B2NP (P3m1)
functional: revPBE
calculated band gap: 0.6 eV

zinc blende GaP(110) surface, thickness t = 5.8 Å
functional: revPBE
calculated band gap: 0.4 eV
experiment: bulk GaP (F-43m): band gap = 2.26 eV (approximate)

InGaO3 (#161)
functional: HSEsol
calculated band gap: 3.3 eV
experiment: InGaO3 (β-Ga2O3 type, C2/m): band gap = 3.3 eV (approximate)

LiGaSe2, (11-20)-oriented film, thickness: approx. 8 Å, indexing: ordered cell
functional: HSE
calculated band gap: 2.3 eV

tetragonal HfO2
functional: PBE0@PBE
calculated band gap: 7.2 eV
experiment: HfO2 (monoclinic, P21/c): band gap = 5.8 eV

HfS3 (P21/m), sheet, 1 layer
functional: PBE+D3(BJ)
calculated band gap: 1.1 eV
experiment: bulk HfS3 (ZrSe3 type, P21/m): optical gap = 2.8 eV (optical absorption)

W2S3Se (#31)
functional: HSE
calculated band gap: 1.4 eV

Zr3Si2, (100)-oriented film, thickness: approx. 11 Å
functional: GGA-PBE
calculated band gap: 0.0 eV

Li2SeO4 (Cmcm)
functional: GGA-PBE
calculated band gap: 3.6 eV

NbWO4(100) surface (#65), thickness t = 7.0 Å
functional: GGA-PBEsol
calculated band gap: 0.0 eV

HfZrSe4 (#12), freestanding sheet, thickness of 3 layers
functional: GLLB-SC
calculated band gap: 0.9 eV

InN, (110) film, about 8 Å thick, with Al for the outermost In
functional: GGA-PBEsol
calculated band gap: 0.0 eV

TaAsO5 (#15)
functional: TPSS
calculated band gap: 3.7 eV

zinc blende HgSe(110) surface (#216), thickness t = 8.9 Å
functional: GGA-PBE
calculated band gap: 0.6 eV
experiment: bulk HgSe (F-43m): band gap = 0.0 eV (zero-gap material)

BiSbSeSTe, freestanding sheet
functional: HSE06@PBE
calculated band gap: 1.5 eV

Rb4SeS4 (P-43m)
functional: r2SCAN+D3(BJ)
calculated band gap: 1.6 eV

Bi2Sb2SSe5 (#12)
functional: HSE06@PBE
remark: doubtful: the gap is so narrow that the bands may be crossed or inverted
calculated band gap: 0.1 eV

NaYS2 (R-3m), (11-20) surface, 6.0 Å film
functional: BLYP
calculated band gap: 1.6 eV
experiment: NaYS2 (R-3m): band gap = 4.01 eV (doped, band edge in photoluminescence excitation)

MgZnO2(11-20) surface (#160), thickness t = 4.9 Å
functional: HSE06@PBE
calculated band gap: 3.7 eV
experiment: MgZnO2 (alloy, P63mc): band gap = 4.5 eV (film)

Lu2VAsO8 (I-4m2)
functional: GGA-PBE
calculated band gap: 3.4 eV

Bi2Sb2Se3Te3 (#6)
functional: HSEsol
calculated band gap: 0.3 eV

Mo2S3Se (#8), freestanding sheet, 1L
functional: GLLB-SC
calculated band gap: 2.3 eV
experiment: Mo2S3Se (alloy, P63/mmc): optical gap = 1.79 eV (1 layer, photoluminescence)

Ga2SeS (#160), freestanding sheet, 1L
functional: PBE+D3(BJ)
calculated band gap: 2.1 eV

Ga2TeSe (P3m1), sheet, 2 layers
functional: HSE06@PBE
calculated band gap: 1.6 eV
experiment: GaTe0.5Se0.5 (alloy, monoclinic, C2/m): band gap = 1.8 eV (nanostructure, photoluminescence)